First-principles data

Formula  Symmetry  System  Method  Remark  Result  measured
MgPt2Al  I4/mmm  -  PET-OMat-S (machine-learned potential)  -  polycrystalline shear modulus in the Voigt-Reuss-Hill approximation 57.79 GPa; aggregate Young's modulus Y (VRH) 154.4 GPa; single-crystal elastic constant C11 203.7 GPa; single-crystal elastic constant C12 127.9 GPa; single-crystal elastic constant C13 135.4 GPa; single-crystal elastic constant C33 204.3 GPa  -
CuAl5  -  film, in (110) orientation,, about 9 Å thick ({111} on the underlying cubic axes), with In for the outermost Al  LDA  doubtful  near-Fermi-level density of states (DOS, window half-width ≈ 0.2 eV) 0.350 states/eV per atom  -
Ti4WAl2C3  R3m  neutral Ti vacancy (site 1 of 4), 40-atom cell, from the pure elements  HSE06  doubtful: it includes the strain energy of another functional's geometry  defect formation energy 6.87 eV  -
RbNaTeBr6  P312  -  rMS-RPBEl  -  electron effective mass m* 1.70 m_0  -
Sr2AuBi  P4/mmm  neutral Sr vacancy, 32-atom cell  rev-vdW-DF2  -  near-Fermi-level density of states (DOS, window half-width ≈ 0.4 eV) 0.360 states/eV per atom  -
InSbSe3  Cmc21  isolated sheet, 2 layers  rVV10  -  conduction band minimum below the vacuum level 5.14 eV  -
La2PdO2 (100) surface  I4/mmm  5.9 Å film  AM05  doubtful: it includes the strain energy of another functional's geometry  E_surf 1.04 J/m2  -
Zr2InAl  P4/mmm  neutral Al vacancy, 32-atom cell  HSE06  doubtful: the average over energy may be far from the value at the Fermi level itself, and can even change the other way  near-Fermi-level density of states (DOS, window half-width ≈ 0.4 eV) 0.568 states/eV per atom  -
MnCN2  R-3m  S replacing N, 1 in 16  HSE06  -  theoretical largest spacing between adjacent energy levels near the Fermi level 2.584 eV; theoretical energy of the lowest unoccupied state relative to the highest occupied state 0.000 eV  undoped MnCN2 (R-3m): band gap 3.4 eV (powder, 295 K, N K-edge X-ray emission and absorption)
GaAl3P2As2  Cmm2  Sn replacing Ga, 1 in 4  r2SCAN  -  ΔE_sub 1.84 eV  -
BaFeP (100) surface  P4/nmm  11.4 Å film  HSE06  -  workfunction 2.71 eV  -
HfSn2S2Se4  C2/m  isolated sheet, 1 layer  LDA  -  conduction band minimum below the vacuum level 5.77 eV  -
Hf5SSe9  Cm  isolated sheet, 1 layer  HSEsol  -  ionization energy 6.21 eV  -
La8GeSe4S3  R-3m  Br replacing Se (site 2 of 2), 25% Br  r2SCAN  -  near-Fermi-level density of states (DOS, window half-width ≈ 0.4 eV) 0.467 states/eV per atom  -
Y4N2STe2  C2/m  (010) surface, 7.9 Å film  r2SCAN  -  theoretical Eg 1.69 eV  -
NaPt3O4  Pm-3n  C replacing O, 1 in 16  r2SCAN+D3(BJ)-ATM  -  near-Fermi-level density of states (DOS, window half-width ≈ 0.4 eV) 0.174 states/eV per atom  -
Ta4NbGe3 (100) surface  I4/mcm  10.1 Å film  optB88-vdW  -  workfunction 4.75 eV  -
S  P3221  -  evGW0@r2SCAN  -  theoretical largest spacing between adjacent energy levels near the Fermi level 3.668 eV; theoretical energy of the lowest unoccupied state relative to the highest occupied state 3.668 eV  S (native sulfur, Fddd): band gap 2.6 eV (approximate)
LaIrRhSb2  P4/nmm  neutral Sb vacancy (4-fold site), 30-atom cell  optB88-vdW  -  near-Fermi-level density of states (DOS, window half-width ≈ 0.4 eV) 0.676 states/eV per atom  -
BaPt (11-20) surface  P63/mmc  5.0 Å film  HSE06  -  theoretical Eg 0.00 eV  -
RuIr2Cu2Al4  C2  Mn substituting for Ru, 1 in 4  BEEF-vdW  doubtful: it includes the strain energy of another functional's geometry  ΔE_sub -0.77 eV  -
Mn15FeAl16  Fm-3m  -  r2SCAN  -  near-Fermi-level density of states (DOS, window half-width ≈ 0.4 eV) 0.547 states/eV per atom; spin polarization around the Fermi energy -39.55 %; max. atomic spin moment ms 3.399 μB  -
Ti3Zn3N  Fd-3m  Mn replacing Ti, 1 in 12  HSE06  doubtful  ΔE_sub 1.24 eV  -
GdPt2Si2 (100) surface  P4/nmm  6.3 Å film  HSE06  -  workfunction 4.34 eV  -
MgScCu2Ga2 (11-20) surface  P-3m1  4.2 Å film  HISS+SOC  -  near-Fermi-level density of states (DOS, window half-width ≈ 0.2 eV) 0.432 states/eV per atom  -
RhNiAuIn  F-43m  neutral Au on the Ni site, 32-atom cell  r2SCAN+rVV10  -  near-Fermi-level density of states (DOS, window half-width ≈ 0.4 eV) 0.501 states/eV per atom  -
CsSrF3  P4/mbm  neutral Sr-on-Cs antisite, 40-atom cell  r2SCAN+D3(BJ)  -  theoretical largest spacing between adjacent energy levels near the Fermi level 6.669 eV; theoretical energy of the lowest unoccupied state relative to the highest occupied state 0.000 eV  -
Ti4CrGa3  I4/mmm  -  WC  -  near-Fermi-level density of states (DOS, window half-width ≈ 0.4 eV) 0.820 states/eV per atom  -
GaAlP2  C2/m  Ge substituting for P (next to 2 Al, 1 Ga and 1 P), 1 in 16  PET-OMAD-S+D3(BJ) (machine-learned potential)  -  ΔE_sub 1.13 eV  -
Ni2PtF8  -  film, in (001) orientation,, about 8 Å thick (on the ordered crystal's own axes), with Br for the outermost F  PBEsol  -  ionization energy 5.72 eV  -
Sc4Zn  I4/mmm  Ga substituting for Zn, 1 in 5  r2SCAN  -  lattice parameter a 3.274 Å; cell parameter along the c axis 21.09 Å; mean distance between the dopant and its 8 nearest neighbours 2.882 Å; volumetric strain based on volume per atom -0.017 %  -
HgZnSSe  Cm  -  PET-MAD-S 1.6+D3(BJ) (machine-learned potential)  -  bulk modulus K 60 GPa  -